{"formula": "Li2S", "sg": "P63/mmc", "xc": "DFT-PBE", "shear modulus (VRH average) [GPa]": 16.36, "Young's modulus E in the Hill approximation [GPa]": 43.22, "Hill-averaged Poisson ratio": 0.321, "v_L (polycrystal) [km/s]": 5.879, "shear sound speed (polycrystalline) [km/s]": 3.018}
{"formula": "L12 ScGa3", "sg": "Pm-3m", "xc": "PET-OMat-S (machine-learned potential)", "shear modulus (VRH average) [GPa]": 34.97, "Young's modulus E in the Hill approximation [GPa]": 90.36, "elastic modulus C11 [GPa]": 126.0, "elastic modulus C12 [GPa]": 45.51, "elastic modulus C44 [GPa]": 31.83, "Hill-averaged Poisson ratio": 0.292}
{"formula": "CdCrMnO4", "sg": "C2/c", "xc": "PET-OMat-S (machine-learned potential)", "shear modulus (VRH average) [GPa]": 47.83, "Young's modulus E in the Hill approximation [GPa]": 129.2, "Hill-averaged Poisson ratio": 0.350, "v_L (polycrystal) [km/s]": 6.145, "shear sound speed (polycrystalline) [km/s]": 2.951, "elastic-constant Debye temperature T_D [K]": 428.6}
{"formula": "K2O6BrCl", "sg": "Cm", "xc": "SevenNet-l3i5 (machine-learned potential)", "shear modulus (VRH average) [GPa]": 8.81, "Young's modulus E in the Hill approximation [GPa]": 22.28}
{"formula": "ZrTa", "sg": "Cmmm", "xc": "EAM (force field)", "shear modulus (VRH average) [GPa]": 52.24, "Young's modulus E in the Hill approximation [GPa]": 140.2, "energy relative to the P-3m1 phase [meV per atom]": -111.1, "Hill-averaged Poisson ratio": 0.342, "v_L (polycrystal) [km/s]": 4.417, "shear sound speed (polycrystalline) [km/s]": 2.164}
{"formula": "Ru4SnSi3", "sg": "R3", "xc": "DFT-PBEsol", "shear modulus (VRH average) [GPa]": 96.40, "Young's modulus E in the Hill approximation [GPa]": 250.6, "elastic modulus C11 [GPa]": 347.7, "elastic modulus C12 [GPa]": 154.7, "elastic modulus C13 [GPa]": 132.5, "elastic modulus C33 [GPa]": 342.0}
{"formula": "TaNbN2", "sg": "P4/mmm", "xc": "PET-OMat-S (machine-learned potential)", "shear modulus (VRH average) [GPa]": 63.63, "Young's modulus E in the Hill approximation [GPa]": 177.5, "elastic modulus C11 [GPa]": 377.4, "elastic modulus C12 [GPa]": 331.9, "elastic modulus C13 [GPa]": 134.9, "elastic modulus C33 [GPa]": 570.6}
{"formula": "CuInSe2", "sg": "Amm2", "xc": "MACE-MPA-0 (machine-learned potential)", "shear modulus (VRH average) [GPa]": 14.75, "Young's modulus E in the Hill approximation [GPa]": 39.99, "highest phonon frequency at q = 0 for the cell used in the calculation [cm-1]": 208.1, "energy per atom referenced to the I-42d atomic arrangement [meV per atom]": 55.28, "Hill-averaged Poisson ratio": 0.356, "v_L (polycrystal) [km/s]": 3.465, "measured": "CuInSe2 (I-42d): shear modulus = 21.81 GPa (polycrystal, 295 K, from pulse-echo speeds of sound), Poisson's ratio = 0.35 (polycrystal, 295 K, from pulse-echo speeds of sound); CuInSe2 (chalcopyrite, I-42d): Young's modulus = 68.8 GPa (ultrasound); CuInSe2 (diamond-like, I-42d): longitudinal speed of sound = 3.77 km/s (literature experiment)"}
{"formula": "B3Al2P3As2", "sg": "Imm2", "xc": "DFT-PBEsol", "shear modulus (VRH average) [GPa]": 75.23, "Young's modulus E in the Hill approximation [GPa]": 185.5}
{"formula": "MgCdPCl", "sg": "Pmm2", "xc": "PET-OMat-S (machine-learned potential)", "shear modulus (VRH average) [GPa]": 13.21, "Young's modulus E in the Hill approximation [GPa]": 34.42, "Hill-averaged Poisson ratio": 0.303, "v_L (polycrystal) [km/s]": 3.894, "shear sound speed (polycrystalline) [km/s]": 2.072, "elastic-constant Debye temperature T_D [K]": 228.6}
{"formula": "ZrTi2Mo2N5", "sg": "C2/m", "xc": "PET-OMat-S (machine-learned potential)", "shear modulus (VRH average) [GPa]": 91.10, "Young's modulus E in the Hill approximation [GPa]": 245.0, "Hill-averaged Poisson ratio": 0.345, "v_L (polycrystal) [km/s]": 7.325, "shear sound speed (polycrystalline) [km/s]": 3.564, "elastic-constant Debye temperature T_D [K]": 546.3}
{"formula": "Sc4CdPb", "sg": "P-6m2", "xc": "SevenNet-0 (machine-learned potential)", "shear modulus (VRH average) [GPa]": 10.20, "Young's modulus E in the Hill approximation [GPa]": 29.00, "elastic modulus C11 [GPa]": 81.67, "elastic modulus C12 [GPa]": 68.74, "elastic modulus C13 [GPa]": 40.53, "elastic modulus C33 [GPa]": 93.00}
{"formula": "MgHgSeTe", "sg": "R3m", "xc": "SevenNet-0 (machine-learned potential)", "shear modulus (VRH average) [GPa]": 12.05, "Young's modulus E in the Hill approximation [GPa]": 32.68, "elastic modulus C11 [GPa]": 54.70, "elastic modulus C12 [GPa]": 29.50, "elastic modulus C13 [GPa]": 27.15, "elastic modulus C33 [GPa]": 63.53}
{"formula": "Zn2Hg2S2TeSe", "sg": "Pm", "xc": "Stillinger-Weber (force field)", "shear modulus (VRH average) [GPa]": 27.03, "Young's modulus E in the Hill approximation [GPa]": 71.75}
{"formula": "NiPtCo", "sg": "P3m1", "xc": "SevenNet-0 (machine-learned potential)", "remark": "not the ground state", "shear modulus (VRH average) [GPa]": 75.89, "Young's modulus E in the Hill approximation [GPa]": 206.4, "elastic modulus C11 [GPa]": 379.7, "elastic modulus C12 [GPa]": 200.1, "elastic modulus C13 [GPa]": 162.6, "elastic modulus C33 [GPa]": 402.6}
{"formula": "Co3PdNi2", "sg": "P3m1", "xc": "MACE-MPA-0 (machine-learned potential)", "shear modulus (VRH average) [GPa]": 98.00, "Young's modulus E in the Hill approximation [GPa]": 252.1, "elastic modulus C11 [GPa]": 344.9, "elastic modulus C12 [GPa]": 141.3, "elastic modulus C13 [GPa]": 105.8, "elastic modulus C33 [GPa]": 373.7}
{"formula": "BaSrTi2O6", "sg": "P4/mmm", "xc": "rigid-ion Morse (force field)", "shear modulus (VRH average) [GPa]": 90.63, "Young's modulus E in the Hill approximation [GPa]": 229.9, "elastic modulus C11 [GPa]": 238.5, "elastic modulus C12 [GPa]": 131.0, "elastic modulus C13 [GPa]": 127.9, "elastic modulus C33 [GPa]": 237.3}
{"formula": "Fe13Mn3", "sg": "P4/mmm", "xc": "PET-OMat-S (machine-learned potential)", "shear modulus (VRH average) [GPa]": 82.67, "Young's modulus E in the Hill approximation [GPa]": 209.6, "elastic modulus C11 [GPa]": 224.9, "elastic modulus C12 [GPa]": 114.6, "elastic modulus C13 [GPa]": 113.7, "elastic modulus C33 [GPa]": 220.9}
{"formula": "ordered Hf0.75Zr0.25O2", "sg": "P1", "xc": "SevenNet-l3i5 (machine-learned potential)", "shear modulus (VRH average) [GPa]": 89.85, "Young's modulus E in the Hill approximation [GPa]": 233.0, "Hill-averaged Poisson ratio": 0.297, "v_L (polycrystal) [km/s]": 5.932, "shear sound speed (polycrystalline) [km/s]": 3.190, "elastic-constant Debye temperature T_D [K]": 465.4}
{"formula": "CuAu-ordered InGaP2", "sg": "P-4m2", "xc": "PET-MAD-S 1.6+D3(BJ) (machine-learned potential)", "shear modulus (VRH average) [GPa]": 39.67, "Young's modulus E in the Hill approximation [GPa]": 101.0, "elastic modulus C11 [GPa]": 134.7, "elastic modulus C12 [GPa]": 28.90, "elastic modulus C13 [GPa]": 57.34, "elastic modulus C33 [GPa]": 111.3}
{"formula": "RuIr2VO8", "sg": "Cmm2", "xc": "PET-OMat-S (machine-learned potential)", "shear modulus (VRH average) [GPa]": 100.4, "Young's modulus E in the Hill approximation [GPa]": 263.3, "Hill-averaged Poisson ratio": 0.311, "v_L (polycrystal) [km/s]": 6.549, "shear sound speed (polycrystalline) [km/s]": 3.428, "elastic-constant Debye temperature T_D [K]": 517.1}
{"formula": "InNa3O2", "sg": "Pmmm", "xc": "MACE-MPA-0 (machine-learned potential)", "shear modulus (VRH average) [GPa]": 24.15, "Young's modulus E in the Hill approximation [GPa]": 58.98, "highest phonon frequency at q = 0 for the cell used in the calculation [cm-1]": 395.1, "Hill-averaged Poisson ratio": 0.221, "v_L (polycrystal) [km/s]": 4.486, "shear sound speed (polycrystalline) [km/s]": 2.683}
{"formula": "NbCl2Br2", "sg": "Cm", "xc": "PET-OMat-S+D3(BJ) (machine-learned potential)", "shear modulus (VRH average) [GPa]": 7.83, "Young's modulus E in the Hill approximation [GPa]": 19.86}
{"formula": "Pt6GaSb", "sg": "P4/mmm", "xc": "PET-OMAD-S (machine-learned potential)", "shear modulus (VRH average) [GPa]": 54.40, "Young's modulus E in the Hill approximation [GPa]": 150.0, "elastic modulus C11 [GPa]": 266.0, "elastic modulus C12 [GPa]": 184.5, "elastic modulus C13 [GPa]": 171.2, "elastic modulus C33 [GPa]": 268.3}
{"formula": "InAl2Sb3", "sg": "P3m1", "xc": "PET-OMAD-S (machine-learned potential)", "shear modulus (VRH average) [GPa]": 25.08, "Young's modulus E in the Hill approximation [GPa]": 63.74, "elastic modulus C11 [GPa]": 84.27, "elastic modulus C12 [GPa]": 28.53, "elastic modulus C13 [GPa]": 24.89, "elastic modulus C33 [GPa]": 92.23}
{"formula": "CSi9", "sg": "I-4m2", "xc": "MACE-MPA-0 (machine-learned potential)", "shear modulus (VRH average) [GPa]": 44.87, "Young's modulus E in the Hill approximation [GPa]": 115.2, "elastic modulus C11 [GPa]": 145.5, "elastic modulus C12 [GPa]": 30.70, "elastic modulus C13 [GPa]": 78.10, "elastic modulus C33 [GPa]": 145.6}
{"formula": "Ir3Ni3GeSi2", "sg": "P-6", "xc": "PET-OMat-S (machine-learned potential)", "shear modulus (VRH average) [GPa]": 71.30, "Young's modulus E in the Hill approximation [GPa]": 193.1, "elastic modulus C11 [GPa]": 284.9, "elastic modulus C12 [GPa]": 170.3, "elastic modulus C13 [GPa]": 190.0, "elastic modulus C33 [GPa]": 319.8}
{"formula": "InGaAlAs3", "sg": "P3m1", "xc": "PET-MAD-S 1.6 (machine-learned potential)", "shear modulus (VRH average) [GPa]": 34.23, "Young's modulus E in the Hill approximation [GPa]": 86.77, "elastic modulus C11 [GPa]": 110.4, "elastic modulus C12 [GPa]": 43.53, "elastic modulus C13 [GPa]": 28.93, "elastic modulus C33 [GPa]": 136.8}
{"formula": "HfZrGeSiO8", "sg": "P-1", "xc": "PET-MAD-S 1.6 (machine-learned potential)", "shear modulus (VRH average) [GPa]": 132.0, "Young's modulus E in the Hill approximation [GPa]": 335.2, "Hill-averaged Poisson ratio": 0.270, "v_L (polycrystal) [km/s]": 8.014, "shear sound speed (polycrystalline) [km/s]": 4.500, "elastic-constant Debye temperature T_D [K]": 679.1}
{"formula": "Cd2SeTe", "sg": "P-4m2", "xc": "DFT-PBE", "shear modulus (VRH average) [GPa]": 13.75, "Young's modulus E in the Hill approximation [GPa]": 36.91, "elastic modulus C11 [GPa]": 61.76, "elastic modulus C12 [GPa]": 22.47, "elastic modulus C13 [GPa]": 33.17}
{"formula": "half-Heusler ScNiBi", "sg": "F-43m", "xc": "DFT-PBEsol", "shear modulus (VRH average) [GPa]": 59.80, "Young's modulus E in the Hill approximation [GPa]": 149.8, "elastic modulus C11 [GPa]": 188.1, "elastic modulus C12 [GPa]": 57.12, "elastic modulus C44 [GPa]": 56.28}
{"formula": "Cu3Co2Ni", "sg": "P4/mmm", "xc": "SevenNet-l3i5 (machine-learned potential)", "shear modulus (VRH average) [GPa]": 63.95, "Young's modulus E in the Hill approximation [GPa]": 171.4, "elastic modulus C11 [GPa]": 295.2, "elastic modulus C12 [GPa]": 95.17, "elastic modulus C13 [GPa]": 156.8, "elastic modulus C33 [GPa]": 203.7}